DFT results

r2SCAN meta-GGA gives Gd2Th3O9 (space group P-3m1) a magnetic moment of 0.00 μ_B/atom.
DFT (PBE) gives tetragonal ZnP$_{2}$O$_{6}$ (space group I4$_{1}$22, tetragonal) a mean atomic volume of 28.5 Å³ per atom. Experiment gives ZnP2O6 (C2/c) a volume of 11.31 Å³/atom (diffraction).
r2SCAN meta-GGA gives monoclinic MgNaK$_{3}$TeO$_{6}$ (space group C2, monoclinic) a magnetic moment of 0.00 μ_B/atom.
HSE06 hybrid DFT gives Ca2GeO4 (space group Pnma) a calculated bandgap energy of 5.45 eV.
rev-vdW-DF2 predicts that orthorhombic Pt$_{3}$Br$_{2}$Cl$_{4}$ (space group Immm, orthorhombic) has a mean atomic volume of 24.6 Å³ per atom.
r2SCAN+rVV10 predicts that orthorhombic HgCuSeCl (space group Pbam, orthorhombic) has a mean atomic volume of 23.2 Å³ per atom. In experiments on it, the volume is 23.54 Å³/atom (diffraction).
r2SCAN+rVV10 gives triclinic Tl$_{3}$B$_{2}$Cl$_{9}$ (space group P$\bar{1}$, triclinic) a magnetic moment of 0.00 μ_B/atom.
r2SCAN meta-GGA gives rhombohedral VNbMnMgO$_{6}$ (space group R3, rhombohedral) a mean atomic volume of 10.9 Å³ per atom.
DFT (PBE) gives RbNdTe2 (space group P63/mmc) a ρ of 5.01 g/cm^3.
r2SCAN+rVV10 gives rhombohedral Cr$_{5}$O$_{9}$Cl$_{6}$ (space group R3, rhombohedral) (metal: Li) a reduction potential vs. Li of 4.25 V and a Li capacity of the first reduction step of 109 mAh/g.
r2SCAN meta-GGA gives trigonal Pt$_{11}$Ba$_{6}$Si$_{3}$ (space group P3m1, trigonal) (spin polarization neglected) an enthalpy of formation of -0.92 eV atom⁻¹.
r2SCAN+U predicts that orthorhombic FeSbO$_{4}$ (space group Cmmm, orthorhombic) has a maximum atomic magnetic moment μ$_{max}$ of 4.03 μB, a μ$_{0M}$ of 0.00 T and an energy gain of the FM state over the most stable alternative spin configuration of -30 meV per magnetic atom.
r2SCAN meta-GGA gives monoclinic Pt$_{3}$Hg$_{2}$O$_{8}$ (space group C2/m, monoclinic) (spin polarization neglected) a mean atomic volume of 12.3 Å³ per atom.
r2SCAN meta-GGA gives monoclinic HfK$_{2}$S$_{3}$ (space group C2/m, monoclinic) a magnetic moment of 0.00 μ_B/atom.
r2SCAN meta-GGA gives orthorhombic YLuCl$_{6}$ (space group Amm2, orthorhombic) a ρ of 4.03 g/cm^3, a formation energy with respect to competing phases of 33 meV atom⁻¹ and an E$_{coh}$ per atom of 4.59 eV atom⁻¹.
r2SCAN+rVV10 predicts that LaTiO2N (space group I4/mcm) has an enthalpy of formation of -3.04 eV atom⁻¹.